First-principles data

tetragonal ordered In0.5Ga0.5Se [P4/mmm] was studied in GGA-PBE, where its density of states within about 0.2 eV of the Fermi level equals 0.387 states/eV per atom.
Within GGA-PBEsol, monoclinic Co3Ni [P2/m] (+0.5% uniaxial strain parallel to [001]) is found to have a density of states within about 0.2 eV of the Fermi level of 0.851 states/eV per atom, a spin polarisation near the Fermi level of -64.15 %, a largest spin moment on one atom of 1.650 μB, an energy relative to the unstrained cell of 0.314 meV/atom and a uniaxial stress, positive in tension of 1.980 GPa.
Within r²SCAN+rVV10, triclinic AuCoH4O4 [P-1] (remark: doubtful) is found to have a density of states within about 0.2 eV of the Fermi level of 0.203 states/eV per atom and a spin polarisation near the Fermi level of 79.56 %.
Al2NP [P-4m2] was studied in GGA-PBE, where its bulk modulus equals 119 GPa.
Within r²SCAN, tetragonal Ni2Si2Y [I4/mmm] is found to have a density of states within about 0.2 eV of the Fermi level of 0.575 states/eV per atom.
Within SevenNet-l3i5 (machine-learned potential), rhombohedral Ag4InMg3 [R-3m] (ε_biax = +0.5% in the (0001) plane) is found to have a volume of 19.1 Å³ per atom.
trigonal Cd3Hg3Se2Te4 [P3m1] was studied in GGA-PBE, where its lattice constant a equals 4.604 Å, its lattice constant c equals 22.51 Å, its density equals 6.460 g/cm³ and its mean distance to the nearest neighbour equals 2.795 Å.
tetragonal O8SiTiZr2 [I-4m2] (ε_biax = +1% in the (001) plane) was studied in rigid-ion Morse (force field), where its energy relative to the unstrained cell equals 3.586 meV/atom and its mean in-plane stress, positive in tension equals 4.849 GPa.
Within SevenNet-l3i5 (machine-learned potential), monoclinic ordered Mg0.125Zn0.875Se [Pm] is found to have a lowest optical phonon at the zone centre (negative if imaginary) of 36.32 cm⁻¹.
Fe3Co3Pb2C2 [Pmmm] (+1.5% biaxial strain in the (100) plane) was studied in GGA-PBEsol, where its density of states within about 0.2 eV of the Fermi level equals 0.942 states/eV per atom, its spin polarisation near the Fermi level equals -18.49 %, its largest spin moment on one atom equals 1.619 μB, its energy relative to the unstrained cell equals 4.040 meV/atom and its mean in-plane stress, positive in tension equals 4.549 GPa.
Within LDA, monoclinic As7GeZr4 [Pm] is found to have a density of states within about 0.4 eV of the Fermi level of 0.240 states/eV per atom.
Within PBE+SOC, rhombohedral IrMo [R-3m] (ε_biax = +1.5% in the (0001) plane) is found to have a calculated band gap of 0.00 eV. In experiments on unstrained IrMo (Pmma), the band gap is 0 eV (a metal, no gap).
tetragonal Ni3V13 [P4/mmm] was studied in GGA-PBEsol, where its volume equals 12.4 Å³ per atom.
Within r²SCAN, monoclinic ordered In0.5Ga0.25Al0.25P [Cm] (ε_biax = -1% in the (001) plane) is found to have an energy relative to the unstrained cell of 1.990 meV/atom and a mean in-plane stress, positive in tension of -1.405 GPa.
orthorhombic S6SeZn7 [Imm2] (ε_biax = -1% in the (001) plane) was studied in r²SCAN, where its lattice constant a equals 3.798 Å, its lattice constant b equals 26.61 Å, its lattice constant c equals 5.486 Å, its density equals 4.366 g/cm³, its mean distance to the nearest neighbour equals 2.333 Å and its shortest distance from Zn to its first shell of neighbours equals 2.321 Å.
hexagonal silicon(IV) oxide [P6322] was studied in GGA-PBE (remark: without LO-TO splitting), where its top optical phonon equals 1226 cm⁻¹. In experiments on SiO2 (P42/mnm), the highest zone-centre phonon is 966.2 cm⁻¹ (Raman).
trigonal ordered In0.25Ga0.75Se0.75S0.25 [P3m1] was studied in PET-MAD-S 1.6+D3(BJ) (machine-learned potential), where its energy of formation equals -0.69 eV per atom.
trigonal ordered In0.5Ga0.5P0.5Sb0.5 [P3m1] was studied in PET-OMat-S (machine-learned potential), where its volume equals 28.3 Å³ per atom.
Within GGA-PBE, rhombohedral B2MgO6Sn [R-3] (remark: without LO-TO splitting) is found to have a top optical phonon of 1203 cm⁻¹.
Within PBE+D3(BJ), trigonal S7SeTaW3 [P3m1] (ε_biax = +3% in the (0001) plane) is found to have a lattice constant a of 3.302 Å, a lattice constant c of 24.10 Å, a density of 7.559 g/cm³, a mean distance to the nearest neighbour of 2.454 Å, a shortest distance from W to its first shell of neighbours of 2.429 Å and a longest distance from W to its first shell of neighbours of 2.547 Å.
sinoite (disilicon dinitride oxide) (-1% uniaxial strain parallel to [001]) was studied in GGA-PBEsol, where its lowest optical phonon at the zone centre (negative if imaginary) equals 183.8 cm⁻¹, its mean electronic relative permittivity equals 3.397 and its long-wavelength refractive index (mean over directions) equals 1.843. Experimentally, unstrained Si2N2O (sinoite, Cmc21) has a refractive index of 1.855 (at 589 nm, greatest principal value).
trigonal ordered CdSnS1.5Te0.5 [P3m1] was studied in r²SCAN, where its density of states within about 0.2 eV of the Fermi level equals 0.048 states/eV per atom.
Within GGA-PBEsol, rhombohedral CN3Zr4 [R-3m] (ε_biax = +1.5% in the (10-10) plane) is found to have a density of states within about 0.2 eV of the Fermi level of 0.300 states/eV per atom, an energy relative to the unstrained cell of 8.312 meV/atom and a mean in-plane stress, positive in tension of 7.400 GPa.
Within PBE+D3(BJ), InGaPAs [R3m] (remark: without LO-TO splitting) is found to have a top optical phonon of 321 cm⁻¹.
Within PW91, rhombohedral BaH6Hf [R-3m] is found to have a density of states within about 0.2 eV of the Fermi level of 0.077 states/eV per atom.
L12 Pt3Sn [Pm-3m] was studied in RPBE+SOC, where its density of states within about 0.2 eV of the Fermi level equals 0.293 states/eV per atom and its mean Fermi velocity equals 2.524 10⁵ m/s.
Within GGA-PBE, rhombohedral ordered LiTa0.5Nb0.5O3 [R-3] (+3.38% shear, axes [11-20] and [1-100]) (remark: doubtful: the k-points may have missed a band edge, or a crossing of bands) is found to have a calculated band gap of 2.76 eV.
monoclinic NbO5Ta [P21/m] (external pressure of 4 GPa) was studied in GGA-PBEsol, where its mean electron mass equals 0.54 electron masses.
cubic AsNiTm [F-43m] was studied in WC (remark: doubtful: the run may have ended in a false, metastable or unconverged electronic or spin state), where its density of states within about 0.2 eV of the Fermi level equals 4.645 states/eV per atom, its mean Fermi velocity equals 0.437 10⁵ m/s, its spin polarisation near the Fermi level equals -93.19 % and its largest spin moment on one atom equals 1.554 μB.
KLiTe [P4/nmm] was studied in LDA, where its mean electron mass equals 0.23 electron masses.
ErNiSb [F-43m] was studied in GGA-PBE, where its density equals 8.966 g/cm³, its mean distance to the nearest neighbour equals 2.755 Å, its lattice constant a equals 6.363 Å and its mean distance from the Er site to its 4 nearest neighbours equals 2.755 Å. Experimentally, ErNiSb (F-43m) has a = 6.267 Å (polycrystal, powder X-ray diffraction).
Within AM05, tetragonal CoFeNi5Pd [P4/mmm] is found to have a volume of 11.1 Å³ per atom.